DFT results

tetragonal Ba<sub>3</sub>GeS<sub>4</sub> (P4/mmm, no. 123) by PET-OMat-S (machine-learned potential) => atomic volume 31.0 A^3/atom
monoclinic AuSrO<sub>2</sub> (C2/m, no. 12), -1% [010] uniaxial strain by PET-OMAD-S (machine-learned potential) => atomic volume 15.4 A^3/atom
monoclinic HfLi<sub>2</sub>Na<sub>2</sub>S<sub>2</sub>O<sub>2</sub> (C2/m, no. 12) by MACE-MPA-0 (machine-learned potential) => atomic volume 15.2 A^3/atom
tetragonal CoLaGeN (P4/nmm, no. 129) by r2SCAN => atomic volume 15.8 A^3/atom
CsCl-type RuTi by PET-OMat-S (machine-learned potential) => atomic volume 14.6 A^3/atom [measured: volume = 14.47 Å³/atom (diffraction)]
trigonal CoCuK<sub>2</sub>H<sub>6</sub> (P-3m1, no. 164) by HSE06 => atomic volume 12.9 A^3/atom
C10H4Br4N2 (Cc) by rVV10 => atomic volume 14.9 A^3/atom [measured: volume = 15.21 Å³/atom (110 K, diffraction)]
AgVO3 (R-3) by PBEsol => atomic volume 11.6 A^3/atom [measured: AgVO3 (C2/c): volume = 14.08 Å³/atom (diffraction)]
orthorhombic Ag<sub>2</sub>GeSSe<sub>2</sub> (Cmc2<sub>1</sub>, no. 36) by PBEsol => atomic volume 23.6 A^3/atom
monoclinic In<sub>2</sub>CaSiO<sub>6</sub> (Cc, no. 9), at 6 GPa by PET-OMat-S (machine-learned potential) => atomic volume 12.7 A^3/atom
orthorhombic Pb<sub>3</sub>O<sub>4</sub> (Pbam, no. 55), at 6 GPa by PBEsol => atomic volume 15.2 A^3/atom [measured: Pb3O4 (P42/mbc) at ambient pressure: volume = 18.20 Å³/atom (293 K, diffraction)]
BaCaZr2O6 (Amm2) by PBEsol => atomic volume 14.3 A^3/atom